{"compound": "Cu3Se2", "space_group": "P-421m", "method": "DFT (r2SCAN)", "lattice constant a [Å]": 6.333, "lattice constant c [Å]": 4.327, "density [g/cm³]": 6.671, "mean distance to the nearest neighbour [Å]": 2.435, "measured": "a = 6.402, c = 4.276 Å (umangite, tetragonal), density 6.604 g/cm³ (umangite, tetragonal, 298 K, natural mineral)"}
{"compound": "Mo₃WS₈", "space_group": "Imm2", "method": "GFN1-xTB (tight binding)", "remark": "doubtful: it relaxed to a cell whose proportions differ from the given one's by over 8%", "volume [Å³/atom]": 18}
{"compound": "bcc iron", "space_group": "Im3̄m", "system": "+3% (001) biaxial strain", "method": "DFT-PBEsol", "net magnetic moment [μB/atom]": 2.2, "measured": "unstrained Fe (bcc, Im-3m): saturation moment per atom 2.2 μB"}
{"compound": "Zn₄S₃O", "space_group": "P3m1", "method": "DFT-PBEsol", "computed smallest direct gap [eV]": 0.739}
{"compound": "Sn4O5", "space_group": "I4/m", "method": "DFT (LDA)", "computed band gap [eV]": 0.0}
{"compound": "gallium nitride", "system": "+0.5% (0001) biaxial strain", "method": "DFT-PBEsol", "lowest optical phonon at the zone centre (negative if imaginary) [cm⁻¹]": 138.9, "mean electronic relative permittivity": 5.886, "long-wavelength refractive index (mean over directions)": 2.426, "measured": "unstrained GaN (hexagonal, P63mc): electronic permittivity 5.35 (298 K), refractive index 2.4"}
{"compound": "YScGaN₃", "space_group": "Cm", "method": "DFT-PBEsol", "volume [Å³/atom]": 12}
{"compound": "orthorhombic ruthenium ditelluride", "method": "PBE+rVV10L", "volume [Å³/atom]": 23, "measured": "volume 22.66 Å³/atom (diffraction)"}
{"compound": "CdFeC₂O₆", "space_group": "R3̄", "method": "DFT-PBEsol", "net magnetic moment [μB/atom]": 0.4}
{"compound": "PbZnS₂", "space_group": "P6̄m2", "method": "HSE06@PBE", "computed band gap [eV]": 1.9}
{"compound": "K₂AuMnF₆", "space_group": "Fm3̄m", "method": "LAK", "net magnetic moment [μB/atom]": 0.4}
{"compound": "BaNbAsO₆", "space_group": "P312", "method": "GW (G0W0@PBE)", "computed smallest direct gap [eV]": 3.743}